DFT results

When LaNi<sub>4</sub>Ge in Cmmm is calculated with HSE12s+SOC, the density of states within about 0.2 eV of the Fermi level is 0.446 states/eV per atom.
We ran DFT (r2SCAN) on NdSeF in Cmme (on the lattice of NdTeF) and found that its magnetic moment is 0.00 μB/atom.
When BaSrLa<sub>4</sub>Zn<sub>2</sub>O<sub>10</sub> in I422 is calculated with PBEsol+D3(BJ) (remark: doubtful: it includes the strain energy of another functional's geometry), the formation energy is -2.97 eV/atom.
When ZrTiAu in Imma is calculated with revTPSS (remark: doubtful: it includes the strain energy of another functional's geometry), the formation energy is -0.33 eV/atom.
We ran revPBE0 on Ag2ZnSiO4 in Pc (-3% biaxial strain in the (001) plane) and found that its calculated band gap is 2.97 eV.
When CsRb<sub>2</sub>Ir<sub>3</sub>S<sub>6</sub> in Cm (-2% biaxial strain in the (001) plane) is calculated with DD-RSH-CAM, the calculated band gap is 2.74 eV.
We ran hybrid DFT (HSE06) on AuCd<sub>2</sub>GaO<sub>4</sub> in I-42m and found that its formation energy is -0.97 eV/atom.
When Cs<sub>2</sub>ThPbSeS<sub>3</sub> in Pm is calculated with DFT (r2SCAN) (remark: without LO-TO splitting), the highest zone-center phonon is 272 cm-1.
When TaNbInC in P-6m2 is calculated with WC, the density of states within about 0.2 eV of the Fermi level is 0.428 states/eV per atom.
We ran HISS on TaWCoRu<sub>5</sub> in Immm and found that its density of states within about 0.4 eV of the Fermi level is 0.670 states/eV per atom, its highest zone-centre vibration of the computed cell is 264.4 cm⁻¹ and its energy of mixing from Ta2CoRu5 and W2CoRu5 in the I4/mmm structure is -3.289 meV/atom.
When strontium hafnium oxide in Cmcm (+1.5% biaxial strain in the (010) plane) is calculated with DFT-PBEsol, the static dielectric constant is 54.6. When unstrained SrHfO3 (Pnma) is measured, the static permittivity is 31 (ceramic, at 1 MHz).
When Mo2WRu3Ni6 in C2/m (-3.6% biaxial strain in the (001) plane, other dimensions held) is calculated with PET-OMat-S (machine-learned potential) (remark: without LO-TO splitting), the highest zone-center phonon is 305 cm-1.
We ran hybrid DFT (HSE06) on Ni<sub>4</sub>InSn<sub>7</sub> in P-43m and found that its formation energy is -0.20 eV/atom.
We ran hybrid DFT (HSE06) on Sc2O3 in Immm and found that its volume is 12.5 Å³/atom. Experiment gives Sc2O3 (Ia-3) a volume of 11.89 Å³/atom (296 K, diffraction).
We ran DFT (r2SCAN) on BaAg<sub>2</sub>SiTeS<sub>2</sub>Se in Cm and found that its hole mass (harmonic mean over directions) is 0.490 m_e and its highest zone-centre vibration of the computed cell is 522.7 cm⁻¹.
We ran DFT-PBEsol on YHfNbO<sub>6</sub> in P-31c and found that its volume is 13.0 Å³/atom.
When HgScAu2Si2 in P-6m2 (+1.5% biaxial strain in the (0001) plane) is calculated with DFT (r2SCAN) (remark: without LO-TO splitting), the highest zone-center phonon is 310 cm-1.
When Ca2AlIn3O8 in Pm is calculated with DFT (LDA), the volume is 12.7 Å³/atom.
When ordered Ta<sub>2.5</sub>Nb<sub>0.5</sub>Si in P-4m2 is calculated with PET-MAD-S 1.6 (machine-learned potential), the shear modulus (Hill average) is 72.23 GPa, the Young's modulus (Hill average) is 190.0 GPa, the highest zone-centre vibration of the computed cell is 278.9 cm⁻¹, the Poisson's ratio (Hill average) is 0.315, the longitudinal speed of sound in a polycrystal is 4.512 km/s and the transverse speed of sound in a polycrystal is 2.343 km/s.
We ran DFT-PBEsol on Nb<sub>2</sub>Ag in I4/mcm and found that its formation energy is 0.43 eV/atom.
We ran rVV10 on GaSBr in C2/m and found that its lowest optical phonon at the zone centre (negative if imaginary) is 41.44 cm⁻¹.
We ran DFT (r2SCAN) on AgScSe2 in R-3m and found that its formation energy is -1.25 eV/atom.
When ordered CdSe<sub>0.75</sub>Te<sub>0.25</sub> in Pm is calculated with hybrid DFT (HSE06), the mean distance from Se to its 4 nearest neighbours is 2.675 Å.
We ran DFT-PBEsol on Rb<sub>2</sub>AuBr in R-3m (on the lattice of Rb2AuCl) (remark: without LO-TO splitting) and found that its highest zone-center phonon is 99 cm-1.